DFT results

Ga10NiNd3 (#47)
functional: DFT-r2SCAN
elastic constant (C11): 177 GPa
elastic constant (C12): 37.8 GPa
elastic constant (C13): 52.9 GPa
elastic constant (C22): 138 GPa
elastic constant (C23): 49.7 GPa
elastic constant (C33): 184 GPa

cubic Laves phase yttrium dialuminide
functional: DFT-r2SCAN
elastic constant (C11): 189 GPa
elastic constant (C12): 33.7 GPa
elastic constant (C44): 62.9 GPa
expt.: C11 = 171 GPa

Li2O2 (P-62m)
functional: GW (G₀W₀@r2SCAN)
calculated band gap: 6.2 eV
expt.: Li2O2 (P63/mmc): optical gap = 3.0 eV (powder, 295 K, UV/Vis diffuse reflectance)

FrZnNiF6 (Imma)
functional: r2SCAN+U
volume: 15 Å³ per atom

luzonite-type In0.75Ga0.25As (#215)
functional: GW (G₀W₀@HSE06)
calculated band gap: 0.7 eV
expt.: In0.75Ga0.25As (alloy, F-43m): band gap = 0.57 eV (12 K, band-to-band photoluminescence peak)

Cs3LiPu2Se6 (C2/m)
functional: r2SCAN+rVV10 shifted to the HSE06 gap
refractive index at long wavelengths: 2.59
electronic permittivity: 6.69
refractive index at 589 nm: 2.46
birefringence at long wavelengths: 0.502
birefringence at 589 nm: 0.100
onset of direct absorption at 1 per μm: 1.38 eV

MgAg5Zn6 (Immm)
functional: DFT-r2SCAN
reflectance (450 nm): 72 %
reflectance (550 nm): 72 %
reflectance (633 nm): 74 %
reflectance (650 nm): 74 %

PdNa2P2O7 (#15)
functional: DFT-r2SCAN
bulk modulus: 48 GPa

GaScRb2Br6 (#148)
functional: r2SCAN+rVV10
electron density of states mass: 4.1 m_e
effective density of conduction states at 300 K: 2.1e+20 per cm³
distance to the next conduction band: 0.04 eV
hole mass: 1.0 m_e
hole density of states mass: 2.2 m_e
effective density of valence states at 300 K: 8.1e+19 per cm³

CuPd3Te (#11)
functional: DFT-r2SCAN
formation energy: -0.2 eV per atom

Cs2TlBi2 (C2/c)
functional: r2SCAN+rVV10
field gradient Vzz (Bi): -99.4 ×10²¹ V/m²
field gradient's asymmetry (Bi): 0.44
quadrupole coupling size (Bi): 1014 MHz
highest NQR line (Bi): 166 MHz

Sc6CO2N2 (C2/m)
functional: DFT-r2SCAN
plasma frequency: 3.39 eV
rms Fermi velocity: 4.51 ×10⁵ m/s
resistivity times mean free path: 19.7 ×10⁻¹⁶ Ω m²
lowest plasma frequency: 2.79 eV
highest plasma frequency: 3.76 eV
resistivity times mean free path along best axis: 15.8 ×10⁻¹⁶ Ω m²

Mg7Eu6H26 (#12)
functional: DFT-r2SCAN
electron density of states mass: 0.92 m_e
effective density of conduction states at 300 K: 2.2e+19 per cm³
distance to the next conduction band of its spin: 0.08 eV
distance to the conduction bottom of the other spin: 0.49 eV
hole mass: 16 m_e
hole density of states mass: 9.0 m_e

In2CuMg (#99)
functional: DFT-r2SCAN
states at the Fermi level: 0.41 per eV per atom

VFePt2 (Pmmn)
functional: DFT-r2SCAN
site moments (V): -1.58 μB
site moments (Fe): 3.17 μB
site moments (Pt): 0.18 μB

Pt4La2Si3Sb (#115)
functional: DFT-r2SCAN
volume: 19 Å³ per atom

CuPdNb2 (#123)
functional: DFT-r2SCAN
permittivity at 633 nm (ε1): -14
permittivity at 633 nm (ε2): 18

KCr(C2O4)2·2H2O (#12)
functional: r2SCAN+U
volume: 12 Å³ per atom
expt.: volume = 11.79 Å³/atom (298 K, diffraction)

La4Ni3Ag (Pmm2)
functional: DFT-r2SCAN
interband ε2 (3 eV): 13
interband ε2 (5 eV): 5.1

GaCu2Se3 (#44)
functional: DFT-r2SCAN
permittivity at 633 nm (ε1): 4.0
permittivity at 633 nm (ε2): 0.67

ordered BaSe0.25S0.75 (#65)
functional: r2SCAN+rVV10
elastic constant (C11): 77.3 GPa
elastic constant (C12): 16.0 GPa
elastic constant (C13): 41.5 GPa
elastic constant (C22): 103 GPa
elastic constant (C23): 16.2 GPa
elastic constant (C33): 77.3 GPa

TlRbGeSe3 (#12)
functional: r2SCAN+rVV10
energy above hull: 0.0 meV/atom
cohesive energy: 3.30 eV/atom
density: 5.32 g/cm³
formation energy with spin-orbit coupling: -0.717 eV/atom

WCa2SrO6 (#148)
functional: DFT-r2SCAN
electron mass (in the ab plane): 1.7 m_e
electron mass (along c): 1.4 m_e

SnSc2MnO6 (#146)
functional: r2SCAN+U
electron effective mass: 0.54 electron masses

BiInBa2As (#11)
functional: DFT-HSE06
calculated band gap: 0.0 eV

TiCoPr2O6 (#14)
functional: DFT-HSE06
remark: 4f levels left out
calculated least direct gap: 3.88 eV

Au2Pd6Nb (#136)
functional: DFT-r2SCAN
colour CIELAB (L*): 84
colour CIELAB (a*): -1
colour CIELAB (b*): -1
colour CIELAB (C*): 1

Ta2GdKO7 (#123)
functional: DFT-r2SCAN
volume: 15 Å³ per atom

PtTi3N2 (P63/mmc)
functional: DFT-r2SCAN
field gradient Vzz (N): 0.10 ×10²¹ V/m²
field gradient's asymmetry (N): 0.00
quadrupole coupling size (N): 0.050 MHz
highest NQR line (N): 0.037 MHz

ScNa3Br6 (#163)
functional: r2SCAN+rVV10
mean Bader charge (Na): 0.88 e
mean Bader charge (Sc): 1.94 e
mean Bader charge (Br): -0.76 e

Pd5Se (#12)
functional: DFT-r2SCAN
elastic constant (C44): 49.7 GPa
elastic constant (C55): 39.6 GPa
elastic constant (C66): 24.3 GPa
elastic constant (C15): 23.2 GPa
elastic constant (C25): -0.9 GPa
elastic constant (C35): -26.6 GPa

ZnDyCsS3 (#63)
functional: DFT-HSE06
remark: 4f levels left out
calculated band gap: 3.6 eV
expt.: band gap = 3.84 eV